With PBEsol, we obtain for P_Se (site 1 of 4) in SiSSe (P1) (dopant: P, 12.5%) a calculated max. energy gap near E_F of 1.628 eV and a calculated energy separation between the highest filled and lowest empty states of 0.431 eV.
With PW91, we obtain for the (110) surface plane of bcc indium metal (15.7 Å thick film) (remark: doubtful) an electronic density of states near the Fermi level (within about 0.2 eV) of 0.564 states/eV per atom.
Measurements on GeS (Pnma) find a band gap of 1.6 eV (nanostructure, 60 layers, absorption edge). Calculations on a two-dimensional crystal of orthorhombic germanium(II) sulfide (4L) with rev-vdW-DF2 yield a calculated electronic band gap of 1.28 eV.
Calculations on Mg₂SnGeN₄ (Pc) with PET-OMat-S (machine-learned potential) yield a Hill shear modulus of 72.53 GPa, a VRH Young's modulus of 183.1 GPa, a maximum zone-centre vibrational frequency of the computational cell of 689.0 cm⁻¹, a polycrystalline Poisson's ratio ν (Hill average) of 0.262, a v_L (polycrystal) of 6.951 km s⁻¹ and a v_t (polycrystal) of 3.948 km s⁻¹.
With PBE, we obtain for Pb₂RuFeO₆ (Fm3̄m) (remark: not the ground state; doubtful) a magnetization M of 0.67 μB per atom.
Calculations on a two-dimensional crystal of delta-gallium(II) selenide (P6₃mc) (1-layer-thick film) with LDA (remark: doubtful: it includes the strain energy of another functional's geometry) yield a formation energy of -0.50 eV atom⁻¹.
Calculations on Cd₂HgZnS₄ (P3m1) with MACE-MPA-0 (machine-learned potential) yield an elastic stiffness coefficient c44 of 14.20 GPa.
Calculations on the (100) surface plane of SnSi₃ (Fmm2) (H-terminated 8.1 Å slab) with PBE yield a conduction band minimum below the vacuum level of 3.56 eV.
With PBE, we obtain for IrPtGeSi (P2₁/m) a formation energy of -0.57 eV atom⁻¹.
With PBE, we obtain for the (110) surface of Ge7Si (C2/m) (13.0 Å film, hydrogen-capped) a conduction band minimum below the vacuum level of 3.60 eV.
Calculations on a (001) film of TiMo (about 10 Å thick ({211} on the underlying cubic axes), with Hf for the outermost Ti) with PW91 yield a calculated electronic band gap of 0.00 eV.
Calculations on defect chalcopyrite CdIn2Se4 (I-4) with PET-OMAD-S (machine-learned potential) yield a bulk modulus K of 28 GPa.